Relaxed structures from a DFT study of Se on Te's site in CdTe (F-43m)

They can include metastable forms and reference structures, such as a clean host or a free molecule. Learned potentials proposed many of the starting structures, and made any amorphous part.

A periodic cell (Cd27SeTe26), relaxed in r2SCAN+rVV10:
54
Lattice="9.7754 0 -9.7754 0 9.7754 -9.7754 9.7754 9.7754 0" pbc="T T T"
Cd 9.857 9.862 -19.474
Cd 12.957 12.973 -19.474
Cd 16.299 16.304 -19.543
Se 11.404 11.404 -17.919
Te 14.647 14.642 -17.931
Te 17.945 17.941 -17.928
Cd 12.962 9.859 -16.364
Cd 9.843 12.976 -16.365
Cd 9.776 6.528 -16.289
Cd 6.524 9.781 -16.29
Cd 16.288 13.042 -16.29
Cd 13.041 16.295 -16.292
Te 11.411 8.164 -14.682
Te 8.166 11.41 -14.683
Te 14.647 11.393 -14.682
Te 11.4 14.641 -14.685
Te 17.922 14.657 -14.666
Te 14.664 17.917 -14.664
Cd 9.775 3.267 -13.029
Cd 6.519 6.522 -13.036
Cd 13.034 6.527 -13.033
Cd 3.264 9.78 -13.027
Cd 9.777 9.783 -13.037
Cd 16.298 9.784 -13.035
Cd 6.518 13.035 -13.031
Cd 13.039 13.043 -13.04
Cd 9.788 16.298 -13.033
Te 11.411 4.869 -11.388
Te 8.143 8.145 -11.41
Te 14.665 8.146 -11.403
Te 4.865 11.41 -11.382
Te 11.406 11.403 -11.41
Te 17.942 11.393 -11.386
Te 8.149 14.66 -11.405
Te 14.664 14.659 -11.407
Te 11.401 17.938 -11.384
Cd 6.523 3.265 -9.778
Cd 3.263 6.526 -9.776
Cd 9.776 6.525 -9.782
Cd 6.513 9.782 -9.777
Cd 13.034 9.786 -9.774
Cd 9.777 13.039 -9.774
Te 8.165 4.869 -8.146
Te 11.408 8.138 -8.149
Te 4.866 8.165 -8.142
Te 8.142 11.401 -8.146
Te 14.666 11.401 -8.148
Te 11.404 14.66 -8.148
Cd 3.257 3.263 -6.516
Cd 6.519 6.527 -6.524
Cd 9.78 9.783 -6.522
Te 4.889 4.884 -4.89
Te 8.152 8.142 -4.891
Te 11.403 11.397 -4.885

A periodic cell (Cd27SeTe26, charge +2), relaxed in r2SCAN+rVV10:
54
Lattice="9.7754 0 -9.7754 0 9.7754 -9.7754 9.7754 9.7754 0" pbc="T T T"
Te 17.963 17.943 -17.869
Te 13.98 13.961 -17.689
Se 12.111 12.098 -17.606
Cd 13.172 9.921 -16.223
Cd 9.925 13.174 -16.229
Te 11.405 8.256 -14.772
Te 8.25 11.411 -14.78
Te 17.832 14.685 -14.777
Te 14.683 17.828 -14.786
Te 14.697 11.386 -14.414
Te 11.391 14.69 -14.414
Cd 9.777 9.802 -13.049
Cd 16.279 16.297 -13.043
Cd 16.334 9.704 -12.915
Cd 9.71 16.327 -12.894
Cd 13.051 13.051 -12.839
Te 11.265 4.977 -11.61
Te 4.977 11.267 -11.609
Te 8.144 8.146 -11.461
Te 14.554 8.101 -11.389
Te 11.365 11.368 -11.355
Te 17.925 11.502 -11.404
Te 8.101 14.551 -11.369
Te 11.501 17.926 -11.39
Te 14.71 14.715 -11.325
Cd 9.731 6.545 -9.796
Cd 6.533 9.745 -9.797
Cd 6.527 3.313 -9.692
Cd 3.3 6.535 -9.681
Cd 12.995 9.791 -9.716
Cd 9.787 13.004 -9.702
Te 11.384 8.094 -8.153
Te 14.657 11.407 -8.165
Te 8.216 4.884 -8.111
Te 4.895 8.21 -8.107
Te 8.102 11.372 -8.148
Te 11.423 14.642 -8.15
Cd 6.484 0.066 -6.519
Cd 0.072 6.481 -6.512
Cd 6.552 6.551 -6.527
Cd 9.739 9.734 -6.543
Cd 13.041 13.024 -6.519
Cd 12.862 6.469 -6.43
Cd 6.478 12.867 -6.423
Te 11.379 11.369 -4.958
Te 4.898 4.894 -4.945
Te 8.152 8.129 -4.832
Cd 6.555 3.249 -3.413
Cd 3.239 6.561 -3.418
Cd 13.03 9.714 -3.435
Cd 9.715 13.032 -3.439
Cd 3.198 3.205 -0.656
Cd 6.8 6.812 -0.296
Cd 9.545 9.558 -0.311

A periodic cell (Cd64SeTe63), relaxed in r2SCAN+rVV10:
128
Lattice="-13.0339 0 13.0339 0 13.0339 13.0339 -13.0339 13.0339 0" pbc="T T T"
Cd -6.515 6.519 0.005
Cd -6.516 3.257 3.259
Cd -13.036 9.783 3.263
Cd -16.286 13.034 3.262
Te -4.885 4.887 4.886
Te -8.149 8.149 4.884
Te -11.397 11.434 4.86
Te -14.636 14.673 4.861
Cd -9.776 3.257 6.519
Cd -13.03 6.519 6.52
Cd -6.518 6.519 6.515
Cd -16.292 9.774 6.516
Cd -9.78 9.791 6.5
Cd -19.548 13.035 6.521
Cd -13.036 13.035 6.51
Cd -16.279 16.289 6.504
Te -8.147 4.886 8.149
Te -11.395 8.149 8.145
Te -4.886 8.145 8.146
Te -14.664 11.407 8.141
Te -8.148 11.404 8.142
Te -17.923 14.673 8.147
Te -11.404 14.664 8.14
Te -14.661 17.92 8.143
Cd -13.034 3.262 9.781
Cd -9.779 6.506 9.788
Cd -19.553 9.774 9.777
Cd -13.033 9.776 9.771
Cd -6.515 9.777 9.775
Cd -22.806 13.033 9.783
Cd -16.297 13.035 9.772
Cd -9.777 13.035 9.773
Cd -19.567 16.289 9.792
Cd -13.034 16.29 9.773
Cd -6.515 16.29 9.774
Cd -16.289 19.552 9.777
Cd -9.779 19.553 9.774
Te -11.398 4.865 11.431
Te -14.666 8.147 11.401
Te -8.145 8.143 11.406
Te -17.927 11.406 11.405
Te -11.404 11.402 11.403
Te -4.882 11.406 11.406
Te -21.21 14.673 11.435
Te -14.665 14.659 11.403
Te -8.145 14.659 11.404
Te -17.923 17.919 11.406
Te -11.406 17.919 11.404
Te -14.659 21.185 11.409
Cd -16.287 3.261 13.033
Cd -13.038 6.517 13.028
Cd -22.809 9.78 13.034
Cd -16.297 9.776 13.035
Cd -9.776 9.774 13.034
Cd -19.559 13.034 13.032
Cd -13.035 13.032 13.033
Cd -6.514 13.035 13.036
Cd -16.294 16.29 13.034
Cd -9.775 16.291 13.033
Cd -19.562 19.539 13.038
Cd -13.032 19.552 13.036
Cd -16.274 22.828 13.041
Cd -25.982 13.122 13.119
Cd -22.893 16.218 13.117
Te -14.638 4.866 14.668
Te -17.923 8.149 14.673
Te -11.405 8.142 14.661
Te -21.211 11.435 14.67
Te -14.664 11.402 14.663
Te -8.144 11.401 14.663
Se -24.438 14.669 14.667
Te -17.927 14.661 14.662
Te -11.405 14.66 14.663
Te -4.883 14.663 14.664
Te -21.205 17.897 14.656
Te -14.663 17.919 14.663
Te -8.146 17.919 14.664
Te -17.919 21.182 14.654
Te -11.407 21.185 14.667
Te -14.632 24.47 14.659
Cd -22.891 13.12 16.212
Cd -25.991 16.22 16.212
Cd -16.28 6.506 16.288
Cd -19.569 9.794 16.286
Cd -13.032 9.774 16.291
Cd -16.294 13.034 16.291
Cd -9.775 13.031 16.293
Cd -19.556 16.295 16.293
Cd -13.034 16.291 16.293
Cd -22.807 19.547 16.293
Cd -16.294 19.553 16.289
Cd -9.778 19.551 16.291
Cd -19.547 22.808 16.291
Te -14.661 8.143 17.92
Te -17.926 11.404 17.919
Te -11.404 11.401 17.924
Te -21.206 14.657 17.895
Te -14.663 14.659 17.922
Te -8.146 14.659 17.923
Te -24.445 17.897 17.895
Te -17.921 17.919 17.919
Te -11.405 17.919 17.922
Te -21.181 21.179 17.92
Te -14.66 21.178 17.921
Te -17.918 24.439 17.921
Cd -19.564 13.039 19.537
Cd -22.808 16.296 19.544
Cd -26.062 19.539 19.538
Cd -19.552 19.549 19.549
Cd -16.291 9.777 19.551
Cd -13.03 13.036 19.554
Cd -16.293 16.29 19.552
Cd -22.81 22.807 19.554
Te -14.659 11.406 21.184
Te -17.921 14.654 21.18
Te -11.403 14.663 21.186
Te -21.182 17.92 21.18
Te -14.661 17.92 21.181
Te -24.448 21.182 21.183
Te -17.924 21.178 21.179
Te -21.182 24.439 21.184
Cd -16.276 13.041 22.824
Cd -16.294 19.55 22.808
Cd -26.061 22.828 22.827
Te -17.921 17.92 24.44
Te -21.183 21.179 24.442
Te -14.634 14.657 24.468
Te -24.444 24.469 24.47

A periodic cell (Cd27SeTe26), relaxed in HSE06:
54
Lattice="9.7754 0 -9.7754 0 9.7754 -9.7754 9.7754 9.7754 0" pbc="T T T"
Cd 9.857 9.862 -19.474
Cd 12.957 12.973 -19.474
Cd 16.299 16.304 -19.543
Se 11.404 11.404 -17.919
Te 14.647 14.642 -17.931
Te 17.945 17.941 -17.928
Cd 12.962 9.859 -16.364
Cd 9.843 12.976 -16.365
Cd 9.776 6.528 -16.289
Cd 6.524 9.781 -16.29
Cd 16.288 13.042 -16.29
Cd 13.041 16.295 -16.292
Te 11.411 8.164 -14.682
Te 8.166 11.41 -14.683
Te 14.647 11.393 -14.682
Te 11.4 14.641 -14.685
Te 17.922 14.657 -14.666
Te 14.664 17.917 -14.664
Cd 9.775 3.267 -13.029
Cd 6.519 6.522 -13.036
Cd 13.034 6.527 -13.033
Cd 3.264 9.78 -13.027
Cd 9.777 9.783 -13.037
Cd 16.298 9.784 -13.035
Cd 6.518 13.035 -13.031
Cd 13.039 13.043 -13.04
Cd 9.788 16.298 -13.033
Te 11.411 4.869 -11.388
Te 8.143 8.145 -11.41
Te 14.665 8.146 -11.403
Te 4.865 11.41 -11.382
Te 11.406 11.403 -11.41
Te 17.942 11.393 -11.386
Te 8.149 14.66 -11.405
Te 14.664 14.659 -11.407
Te 11.401 17.938 -11.384
Cd 6.523 3.265 -9.778
Cd 3.263 6.526 -9.776
Cd 9.776 6.525 -9.782
Cd 6.513 9.782 -9.777
Cd 13.034 9.786 -9.774
Cd 9.777 13.039 -9.774
Te 8.165 4.869 -8.146
Te 11.408 8.138 -8.149
Te 4.866 8.165 -8.142
Te 8.142 11.401 -8.146
Te 14.666 11.401 -8.148
Te 11.404 14.66 -8.148
Cd 3.257 3.263 -6.516
Cd 6.519 6.527 -6.524
Cd 9.78 9.783 -6.522
Te 4.889 4.884 -4.89
Te 8.152 8.142 -4.891
Te 11.403 11.397 -4.885

A periodic cell (Cd27SeTe26, charge +2), relaxed in HSE06 with forces of up to 0.13 eV/Å left:
54
Lattice="9.7754 0 -9.7754 0 9.7754 -9.7754 9.7754 9.7754 0" pbc="T T T"
Te 17.962 17.943 -17.879
Te 13.952 13.935 -17.66
Se 12.124 12.11 -17.599
Cd 13.181 9.923 -16.224
Cd 9.927 13.181 -16.23
Te 11.408 8.258 -14.777
Te 8.253 11.415 -14.783
Te 17.829 14.681 -14.778
Te 14.679 17.827 -14.786
Te 14.693 11.397 -14.425
Te 11.402 14.684 -14.425
Cd 9.779 9.801 -13.049
Cd 16.278 16.295 -13.044
Cd 16.327 9.714 -12.921
Cd 9.717 16.32 -12.904
Cd 13.053 13.052 -12.841
Te 11.272 4.968 -11.615
Te 4.968 11.274 -11.613
Te 8.143 8.146 -11.459
Te 14.563 8.109 -11.389
Te 11.37 11.372 -11.355
Te 17.922 11.495 -11.404
Te 8.11 14.56 -11.372
Te 11.493 17.921 -11.39
Te 14.709 14.712 -11.327
Cd 9.735 6.541 -9.796
Cd 6.53 9.75 -9.796
Cd 6.53 3.313 -9.694
Cd 3.302 6.536 -9.684
Cd 12.994 9.786 -9.714
Cd 9.783 13.001 -9.701
Te 14.66 11.406 -8.165
Te 8.216 4.889 -8.109
Te 11.38 8.093 -8.146
Te 4.9 8.21 -8.106
Te 8.101 11.369 -8.139
Te 11.421 14.645 -8.15
Cd 6.487 0.062 -6.521
Cd 0.067 6.483 -6.514
Cd 6.554 6.553 -6.518
Cd 9.736 9.731 -6.534
Cd 13.041 13.024 -6.524
Cd 12.857 6.469 -6.427
Cd 6.477 12.862 -6.42
Te 11.38 11.371 -4.957
Te 4.896 4.893 -4.943
Te 8.149 8.132 -4.824
Cd 6.561 3.25 -3.413
Cd 3.241 6.567 -3.418
Cd 13.027 9.706 -3.436
Cd 9.706 13.03 -3.441
Cd 3.199 3.205 -0.658
Cd 6.801 6.812 -0.298
Cd 9.546 9.557 -0.309

A periodic cell (Cd27SeTe26), relaxed in DD-RSH-CAM:
54
Lattice="9.7754 0 -9.7754 0 9.7754 -9.7754 9.7754 9.7754 0" pbc="T T T"
Cd 9.857 9.862 -19.474
Cd 12.957 12.973 -19.474
Cd 16.299 16.304 -19.543
Se 11.404 11.404 -17.919
Te 14.647 14.642 -17.931
Te 17.945 17.941 -17.928
Cd 12.962 9.859 -16.364
Cd 9.843 12.976 -16.365
Cd 9.776 6.528 -16.289
Cd 6.524 9.781 -16.29
Cd 16.288 13.042 -16.29
Cd 13.041 16.295 -16.292
Te 11.411 8.164 -14.682
Te 8.166 11.41 -14.683
Te 14.647 11.393 -14.682
Te 11.4 14.641 -14.685
Te 17.922 14.657 -14.666
Te 14.664 17.917 -14.664
Cd 9.775 3.267 -13.029
Cd 6.519 6.522 -13.036
Cd 13.034 6.527 -13.033
Cd 3.264 9.78 -13.027
Cd 9.777 9.783 -13.037
Cd 16.298 9.784 -13.035
Cd 6.518 13.035 -13.031
Cd 13.039 13.043 -13.04
Cd 9.788 16.298 -13.033
Te 11.411 4.869 -11.388
Te 8.143 8.145 -11.41
Te 14.665 8.146 -11.403
Te 4.865 11.41 -11.382
Te 11.406 11.403 -11.41
Te 17.942 11.393 -11.386
Te 8.149 14.66 -11.405
Te 14.664 14.659 -11.407
Te 11.401 17.938 -11.384
Cd 6.523 3.265 -9.778
Cd 3.263 6.526 -9.776
Cd 9.776 6.525 -9.782
Cd 6.513 9.782 -9.777
Cd 13.034 9.786 -9.774
Cd 9.777 13.039 -9.774
Te 8.165 4.869 -8.146
Te 11.408 8.138 -8.149
Te 4.866 8.165 -8.142
Te 8.142 11.401 -8.146
Te 14.666 11.401 -8.148
Te 11.404 14.66 -8.148
Cd 3.257 3.263 -6.516
Cd 6.519 6.527 -6.524
Cd 9.78 9.783 -6.522
Te 4.889 4.884 -4.89
Te 8.152 8.142 -4.891
Te 11.403 11.397 -4.885

A periodic cell (Cd27SeTe26, charge +2), relaxed in DD-RSH-CAM with forces of up to 0.19 eV/Å left:
54
Lattice="9.7754 0 -9.7754 0 9.7754 -9.7754 9.7754 9.7754 0" pbc="T T T"
Te 17.963 17.945 -17.875
Te 13.947 13.93 -17.664
Se 12.128 12.115 -17.608
Cd 13.176 9.93 -16.23
Cd 9.934 13.176 -16.236
Te 11.408 8.264 -14.782
Te 8.258 11.415 -14.788
Te 17.826 14.685 -14.782
Te 14.682 17.824 -14.79
Te 14.691 11.397 -14.424
Te 11.402 14.682 -14.424
Cd 9.778 9.8 -13.05
Cd 16.278 16.295 -13.043
Cd 16.326 9.714 -12.918
Cd 9.718 16.319 -12.901
Cd 13.054 13.052 -12.839
Te 11.267 4.973 -11.618
Te 4.972 11.27 -11.615
Te 8.143 8.146 -11.46
Te 14.558 8.104 -11.385
Te 11.369 11.371 -11.356
Te 17.926 11.499 -11.4
Te 8.105 14.556 -11.368
Te 11.496 17.926 -11.386
Te 14.71 14.714 -11.326
Cd 9.734 6.541 -9.796
Cd 6.53 9.748 -9.796
Cd 6.53 3.314 -9.693
Cd 3.303 6.536 -9.683
Cd 12.994 9.787 -9.714
Cd 9.784 13 -9.701
Te 14.66 11.406 -8.166
Te 11.422 14.645 -8.15
Te 8.219 4.887 -8.107
Te 11.381 8.093 -8.148
Te 4.897 8.213 -8.103
Te 8.101 11.37 -8.14
Cd 6.488 0.063 -6.52
Cd 0.069 6.483 -6.513
Cd 6.554 6.552 -6.521
Cd 9.736 9.73 -6.536
Cd 13.041 13.024 -6.524
Cd 12.858 6.468 -6.429
Cd 6.476 12.862 -6.422
Te 11.38 11.371 -4.956
Te 4.897 4.894 -4.942
Te 8.15 8.132 -4.823
Cd 6.564 3.247 -3.416
Cd 3.238 6.569 -3.421
Cd 13.029 9.702 -3.438
Cd 9.703 13.032 -3.443
Cd 3.192 3.2 -0.665
Cd 6.787 6.798 -0.28
Cd 9.562 9.574 -0.29
